Computed values

tetragonal barium metatitanate (P4mm, tetragonal), -1% biaxial strain in the (001) plane / PW91 / V/N: 13 Å^3/atom; vs experiment: unstrained BaTiO3 (P4mm): volume 12.86 Å³/atom (diffraction)
NiC (Fm-3m) / AM05 / V/N: 8 Å^3/atom
hexagonal nickel monoselenide (P6$_{3}$/mmc, hexagonal) / PBEsol / V/N: 15 Å^3/atom; vs experiment: volume 15.55 Å³/atom (diffraction)
AlCrCuIn (P4mm, tetragonal) / PBE (remark: not the ground state) / V/N: 16 Å^3/atom
CaCdIn$_{10}$ (P6/mmm, hexagonal) / PET-OMAD-S (machine-learned potential) / V/N: 28 Å^3/atom
Ge7Si (C2/m) / GFN1-xTB (tight binding) / V/N: 24 Å^3/atom
H$_{4}$HfZr (P4/mmm, tetragonal) / PBEsol (remark: doubtful: the cells may differ in a second way, such as a distortion that only some of them made, so their differences needn't come from the stated change) / V/N: 9 Å^3/atom
In$_{3}$Li$_{5}$O$_{4}$ (Pm, monoclinic), at 4 GPa / PBEsol / V/N: 13 Å^3/atom